DFT results

At the PBE0 level, orthorhombic SrZn2O3 (Immm, #71) shows a calculated least direct gap of 4.33 eV, a density of 5.97 g/cm³ and an energy above competing phases of 45 meV/atom.
At the HSE06 hybrid DFT level, orthorhombic Li3Zn2F7 (Cmc21, #36) shows a calculated least direct gap of 6.99 eV.
When Si3N4 (Fd-3m) is measured, the band gap is 4.85 eV (powder, soft X-ray emission and absorption) and the density is 3.93 g/cm³ (cubic spinel, approximate, high-pressure phase metastable at ambient pressure). According to HSE06 hybrid DFT, gamma-trisilicon tetranitride has a calculated least direct gap of 4.82 eV, a density of 4.06 g/cm³ and an energy above competing phases of 138 meV/atom.
Measurements on AgSbS2 (C2/c) find a band gap of 1.7 eV (miargyrite). According to r²SCAN+rVV10, monoclinic silver antimony disulfide (C2/c, #15) has a calculated least direct gap of 1.64 eV.
In experiments on Cd2P2O7 (P-1), the density is 4.965 g/cm³. According to HSE06 hybrid DFT, Cd2P2O7 (P-1) has a calculated least direct gap of 5.14 eV, a density of 4.78 g/cm³ and an energy above competing phases of -21 meV/atom.
According to HSE06 hybrid DFT, triclinic BaSm5Al3Si9ON20 (P1, #1) (remark: 4f levels left out) has a calculated least direct gap of 4.43 eV and a calculated band gap with spin-orbit coupling of 4.04 eV.
Experiment gives Sr2V2O7 (P-1) a band gap of 2.97 eV (powder, UV-visible absorption edge). At the r2SCAN meta-GGA level, triclinic distrontium divanadate shows a calculated least direct gap of 3.86 eV.
According to HSE06 hybrid DFT, tetragonal MnInAlS4 (I-4, #82) has a calculated least direct gap of 3.27 eV and a calculated band gap with spin-orbit coupling of 3.27 eV.